DFT results

Ti2Mo3 (I4/mmm) by DFT-r2SCAN -> volume 15.7 Å³/atom
Sc2WC2 (C2/c) by DFT-r2SCAN -> volume 14.0 Å³/atom
CdInAsS (R3m) by r2SCANh -> volume 26.9 Å³/atom
Mg2Ir6B (Fm-3m) by DFT-r2SCAN -> volume 13.9 Å³/atom
SrCaZn (P4/nmm) by DFT-r2SCAN -> volume 33.7 Å³/atom
Zr2Hg (I4/mmm) by DFT-r2SCAN -> volume 22.1 Å³/atom
Sm(OH)2Cl (Pnma) by HSE06+D3 -> volume 11.9 Å³/atom [lab value: volume 12.42 Å³/atom (296 K, diffraction)]
KSrNb2O6F (Immm) by DFT-r2SCAN -> volume 15.1 Å³/atom [lab value: volume 15.00 Å³/atom (298 K, diffraction)]
C15 CaPd2 (Fd-3m) by DFT-r2SCAN -> volume 18.8 Å³/atom
Th2CN (R-3m) by DFT-r2SCAN -> volume 18.4 Å³/atom
Zr2Ni12P7 (P-6) by DFT-r2SCAN -> volume 11.8 Å³/atom [lab value: volume 11.93 Å³/atom (diffraction)]
HfNiSi (Pnma) by DFT-r2SCAN -> volume 14.4 Å³/atom
MgMo3S4 (P-1) by r2SCAN+rVV10 -> volume 17.5 Å³/atom
CaPdIn4 (Cmcm) by DFT-r2SCAN -> volume 23.6 Å³/atom
La3AgO (Cmcm) by r2SCAN+rVV10 -> volume 25.3 Å³/atom
Bi2WO6 (BWO) (Pca2_1) by DFT-PBEsol -> volume 13.6 Å³/atom [lab value: volume 13.55 Å³/atom (diffraction)]